## CaGeF6 [R-3], no spin
DFT-r2SCAN results
volume: 14.3 Å³/atom

## tetragonal lanthanum iridium boride LaIr₂B₂ [I4/mmm, tetragonal]
DFT-r2SCAN results
density: 11.58 g/cm³
cohesive energy: 6.88 eV/atom
states at Fermi level: 0.29 per eV per atom

## monoclinic potassium tetrafluoromanganate(III) [P2₁/c, monoclinic]
DFT-PBE results
density: 3.03 g/cm³
cohesive energy: 4.21 eV/atom

## Li2NiTiO4 [I-4m2]
DFT-r2SCAN results
calculated band gap: 0.89 eV

## trigonal lithium manganese fluoride Li₂Mn₃F₁₂ [P312, trigonal]
r2SCAN+U results
remark: the magnetic order is undecided
net magnetic moment: 0.65 μB/atom

## orthorhombic manganese palladium fluoride MnPdF₄ [Pmmm, orthorhombic]
r2SCAN+U results
volume: 13.6 Å³/atom

## monoclinic B₂GeO₆Sr [P2₁/c, monoclinic]
DFT-r2SCAN results
volume: 10.8 Å³/atom

## rhombohedral rubidium tantalum nitride RbTaN₂ [R-3m, rhombohedral]
DFT-PBE results
bulk modulus: 126 GPa

## trigonal BrCoI [P3m1, trigonal]
r2SCAN+U+rVV10 results
calculated band gap: 1.88 eV

## monoclinic H₃La₂O₂Pt [C2/m, monoclinic]
DFT-HSE06 results
calculated least direct gap: 0.78 eV

## Y2Fe3Pt [R-3m]
DFT-PBE results
calculated band gap: 0.00 eV

## CuCl [I41/a]
DFT-r2SCAN results
formation energy: -0.54 eV/atom
experimental value: CuCl (F-43m): formation enthalpy -137.2 kJ/mol, or -0.711 eV/atom

## Sr2CoTiO6 [Fm-3m]
DFT-r2SCAN results
density: 5.63 g/cm³
cohesive energy: 5.71 eV/atom

## cubic lithium iron cobalt germanide LiFeCoGe [F-43m, cubic]
DFT-r2SCAN results
density: 6.96 g/cm³
energy above competing phases: 105 meV/atom
cohesive energy: 3.87 eV/atom
states at Fermi level: 0.16 per eV per atom

## triclinic potassium copper fluoride KCu₂F₄ [P-1, triclinic]
r2SCAN+rVV10 results
remark: the magnetic order is undecided
largest atomic moment: 0.44 μB
magnetisation: 0.11 T
size of the spin polarisation at Fermi level: 100 %
lead of parallel spins over the best other order: 0.0 meV per magnetic atom

## hexagonal boron trifluoride [P6₃/m, hexagonal]
DFT-HSE06 results
calculated band gap: 10.72 eV

## Ni6Ga2C [Fm-3m], double counting: fixed, kelvin: 600
PBEsol+DMFT at 600 K with a fixed double counting, paramagnetic results
paramagnet's gap by DMFT: 0.0 eV
mass enhancement by DMFT: 1.3
electronic heat capacity coefficient γ by DMFT, per formula unit: 19.8 mJ/(mol K²)
paramagnet's largest lasting local moment along one axis by DMFT: 0.1 μB
largest instantaneous local moment along one axis by DMFT: 1.03 μB

## tetragonal actinium zinc silicide AcZn₂Si₂ [I4/mmm, tetragonal]
r2SCAN+rVV10 results
density: 7.04 g/cm³
energy above competing phases: 26 meV/atom
cohesive energy: 3.79 eV/atom
states at Fermi level: 0.35 per eV per atom

## Li7Mo8O16 [Cm]
r2SCAN+U results
remark: the magnetic order is undecided
largest atomic moment: 1.70 μB
magnetisation: 0.04 T

## monoclinic H₂MgO₄V [P2₁/c, monoclinic]
r2SCAN+D3 results
formation energy: -2.16 eV/atom

## cubic Fe-Rh-Ir compound Fe₄Rh₃Ir [Im-3m, cubic]
DFT-r2SCAN results
density: 11.19 g/cm³
cohesive energy: 5.48 eV/atom
states at Fermi level: 0.857 per eV per atom

## NaBaP [P-62m]
DFT-r2SCAN results
density: 3.72 g/cm³
cohesive energy: 3.15 eV/atom

## orthorhombic bismuth(III) oxide [Cmc2₁, orthorhombic]
DFT-PBE results
volume: 17.0 Å³/atom
experimental value: Bi2O3 (P-421c): volume 16.88 Å³/atom (diffraction)

## ErP [Fm-3m]
DFT-r2SCAN results
volume: 22.0 Å³/atom